DFT results

## lithium tantalum oxide Li3TaO4 [P2/c, #13]
DFT (PBE) results
density: 5.74 g/cm³
energy above competing phases: -45 meV/atom
cohesive energy: 5.68 eV/atom

## barium zirconium sulfide Ba2ZrS6 [P42/nmc, #137]
r2SCAN+rVV10 results
net moment: 0.00 μB per atom

## thallium indium bromide Tl2InBr3 [Cmcm, #63]
r2SCAN+rVV10 results
density: 6.53 g/cm³
energy above competing phases: 13 meV/atom
cohesive energy: 2.84 eV/atom

## potassium sodium bismuth oxide K2NaBiO4 [P2/c, #13]
r2SCAN meta-GGA results
calculated band gap: 1.64 eV

## ytterbium manganese boride YbMnB4 [P4/mmm, #123]
r2SCAN meta-GGA results
bulk modulus: 165 GPa

## CdC2O4 [P21/c, #14]
r2SCAN meta-GGA results
volume: 11.8 Å³ per atom
experimental value: volume = 11.66 Å³/atom (293 K, diffraction)

## Sr2SnTe3 [I4/mmm]
r2SCAN+rVV10 results
density: 5.28 g/cm³
cohesive energy: 3.90 eV/atom

## thallium cadmium telluride Tl2Cd2Te3 [P63/mmc, #194]
r2SCAN meta-GGA results
calculated band gap: 0.00 eV

## ordered TeI0.75Cl0.25 [P-1, #2]
r2SCAN+D4 results
volume: 39.3 Å³ per atom

## iron gallium arsenide FeGaAs2 [I-42d, #122]
r2SCAN meta-GGA results
density: 5.17 g/cm³
energy above competing phases: 172 meV/atom
cohesive energy: 3.42 eV/atom

## lithium aluminum telluride LiAlTe2 [P21/c, #14]
r2SCAN+rVV10 results
calculated least direct gap: 2.17 eV

## strontium manganese silicide SrMnSi [P4/nmm, #129]
r2SCAN meta-GGA results
net moment: 0.00 μB per atom

## Rb2Zn3S4 [Ibam]
DFT (PBE) results
energy of formation: -0.97 eV per atom

## Fe4BP [P-6, #174]
r2SCAN meta-GGA results
volume: 10.2 Å³ per atom

## BaGdTe2I [Pnma, #62]
r2SCAN+rVV10 results
energy of formation: -1.79 eV per atom

## ordered Mg0.5Hg0.5SeO3 [P21/c, #14]
HSE06 hybrid DFT results
calculated least direct gap: 4.60 eV

## gadolinium titanium telluride Gd2Ti5Te12 [P-3, #147]
r2SCAN+rVV10 results
volume: 29.2 Å³ per atom

## potassium silver gold chloride K2AgAuCl6 [C2/m, #12], gap: HSE06, wavelength: 589, thickness: 500
r2SCAN+rVV10 with independent particles and HSE06's gap results
electronic permittivity by independent particles: 6.60

## lithium zinc aluminum sulfide Li3ZnAlS4 [P21, #4]
r2SCANh results
calculated band gap: 4.81 eV

## Ba2HfZrO6 [Fm-3m]
DFT (PBE) results
volume: 15.0 Å³ per atom

## calcium iron oxide Ca5Fe3O12 [P-1, #2]
r2SCAN+U results
volume: 11.6 Å³ per atom

## U-Np-Ti compound UNpTi [P-6m2, #187]
r2SCAN meta-GGA results
volume: 18.0 Å³ per atom

## Mn-Rh-Ir compound MnRhIr [Pnma, #62]
r2SCAN meta-GGA results
volume: 13.8 Å³ per atom

## BaYCuTe2S [Cmcm, #63]
r2SCAN meta-GGA results
volume: 28.1 Å³ per atom

## RbKPdI6 [I-4]
HSEsol results
calculated band gap: 0.88 eV

## PbMnTeO6 [P312, #149]
r2SCAN+U results
energy of formation: -1.53 eV per atom

## sodium praseodymium oxide Na3PrO3 [P63/mmc, #194]
r2SCAN meta-GGA results
volume: 16.7 Å³ per atom

## cesium rhodium fluoride Cs2RhF5 [P4/mmm, #123]
r2SCAN+rVV10 results
density: 4.56 g/cm³
energy above competing phases: 34 meV/atom
cohesive energy: 3.99 eV/atom

## rhenium gallium silicide ReGaSi [P4/nmm, #129]
DFT (PBE) results
energy of formation: -0.29 eV per atom

## Hf-Pt-In compound Hf2Pt2In [P42/mnm, #136]
r2SCAN meta-GGA results
net moment: 0.00 μB per atom

## Tc4CH [Cmcm, #63]
r2SCAN meta-GGA results
density: 10.10 g/cm³
energy above competing phases: 146 meV/atom
cohesive energy: 5.77 eV/atom
states at Fermi level: 0.47 per eV per atom

## Rb2Hg(TeO3)2 [R-3m, #166]
r2SCAN+rVV10 results
density: 5.80 g/cm³
cohesive energy: 3.52 eV/atom